{"compound": "Cu2VBr5", "space_group": "I4/m", "method": "r2SCAN", "V/N [Å3/atom]": 24.0}
{"compound": "Ti4WC4", "space_group": "I4/m", "method": "r2SCAN", "net spin moment [μ_B/atom]": 0.00}
{"compound": "MgSiO3 perovskite (140) surface", "method": "r2SCAN", "specific surface energy [J/m²]": 1.16}
{"compound": "SrCeO3", "space_group": "R3c", "method": "a learned potential, on a structure that the potential relaxed and DFT didn't", "volume after relaxation with a machine-learning interatomic potential instead of DFT [Å3/atom]": 15.96, "MLIP formation energy (MLIP-relaxed structure, no DFT relaxation) [eV/atom]": -3.491, "ML-potential decomposition energy (negative if stable, structure relaxed by the potential and not by DFT) [meV per atom]": 49, "experimental value": "SrCeO3 (Pnma): formation enthalpy -1687 kJ/mol (298.15 K, solution calorimetry in HCl + KI)"}